Simulation summary

Compound; Space group; Case; Method; Remark; Result; experimental value
K2MgZrMo4O16 (100); C2/m; -; r²SCAN+rVV10; -; surface energy 0.28 J m-2; -
Mg4In3; Immm; -; r2SCAN; -; "ρ 4.63 g/cc; formation energy with respect to competing phases 9 meV per atom; atomization energy per atom 2.13 eV/atom; Fermi-level density of states 0.37 per eV per atom"; -
scheelite-type NaReO4; -; -; AMSET (on r²SCAN's bands); -; "electron mobility in the photodiode 1.4 cm²/Vs; μp in the photodiode 1.0 cm²/Vs"; -
DyFe2B2 (111); Fddd; -; r2SCAN; -; surface energy 2.00 J m-2; -
CaAl2O4; P2_1/m; -; r2SCAN; -; incompressibility 169 GPa; -
La3GaTe6; Cmc2_1; -; phonons at Γ and the response to a field (r²SCAN+rVV10); -; "static dielectric constant εs (AMSET input) 14.3; effective polar phonon energy 20 meV"; -
MoMn3B4; Pmm2; -; r2SCAN; -; "maximum on-site magnetic moment 2.54 Bohr magnetons; volume magnetization μ0M 1.13 T; spin polarization ratio at the Fermi energy (absolute value) 7 %; energy of the lowest non-ferromagnetic order relative to the ferromagnetic state 8 meV per magnetic atom"; -
Ag3Al5; Cm; -; r2SCAN; -; calculated VBM–CBM gap 0.00 eV; -
Mg2SiO4; P-3m1; -; HSE06; -; calculated VBM–CBM gap 6.67 eV; Mg2SiO4 (forsterite, Pnma): band gap = 8.7 eV (300 K, normal-incidence specular reflectance)
V3MoO6; R3; -; r²SCAN+U with the gap of HSE06, with independent particles; -; "optical constant k of the film at 248 nm 0.73; film n at 248 nm 2.55"; -
In3GaO6; Ia-3; -; r2SCAN; -; "ρ 6.91 g/cc; formation energy with respect to competing phases 39 meV per atom; atomization energy per atom 4.58 eV/atom"; -
Zr3NiC (010); Cmcm; no spin; r2SCAN; -; E_vac − EF 3.71 eV; -
AuInSe2; Cc; -; r2SCAN; -; magnetization M 0.00 μB per atom; -
Ag4SnSe5; P1; no spin; optB86b-vdW; -; formation enthalpy -0.08 eV/atom; -
Zr2TiN2; C2/m; -; r2SCAN; -; "shear modulus 123 GPa; elastic modulus 307 GPa"; -
PbMnO(BO3); Pnma; -; r²SCAN+U; -; mean atomic volume 12.5 Å3/atom; volume = 12.30 Å³/atom (299 K, diffraction)
InO; I4/mmm; -; first-order quasi-harmonic phonons in HSE06 (with r²SCAN's k-mesh correction); -; "quasi-harmonic atomic volume at room temperature (HSE06) 18.34 Å3/atom; fraction of the positive expansion contribution compensated by NTE modes (mode Grüneisen parameter γi < 0) at room temperature, calculated with HSE06 7 %"; -
Cu3ScS3; R-3; -; HSE06 with independent particles; -; "ε∞ (HSE06-IPA) 8.03; α_HSE06(193 nm) 69.14 per μm"; -
Sc2Al3; Fdd2; -; r2SCAN; -; "shear modulus 49 GPa; elastic modulus 122 GPa"; -
Al6IrO12; R-3; temperature: 300; Boltzmann equation in the hybrid HSE06; without scattering by spins; "average lattice thermal conductivity at room temperature from the Boltzmann transport equation (HSE06) 9.34 W/(m K); phonon thermal conductivity κph in the direction where it is lowest, from the Boltzmann equation with HSE06 at room temperature 8.98 W/(m K); max/min LTC anisotropy at room temperature (DFT-HSE06 + BTE) 1.12"; -
Suzuki phase Li6MgBr8; -; -; r2SCAN; -; "shear modulus 16 GPa; elastic modulus 40 GPa"; -
ordered Mg0.8Hg0.2S; R3m; -; r²SCANh; without LO-TO splitting; highest Γ-point phonon frequency 410 1/cm; -
Hf4ZrC4; I4/m; -; r2SCAN; -; formation enthalpy -0.98 eV/atom; -
YIn(BO3)2 (10-14); R-3; -; r2SCAN; -; ionisation energy 6.68 eV; -